First-principles data

1. hcp ruthenium: optB88-vdW calculated VBM–CBM gap 0.0 eV; vs measured: band gap 0 eV (a metal, no gap)